First-principles data

hexagonal GaTe (P6<sub>3</sub>/mmc, No. 194)
functional: PBE+D3(BJ)
V/N: 30.0 Å3/atom
observed: GaTe (C2/m): volume = 29.94 Å³/atom (diffraction)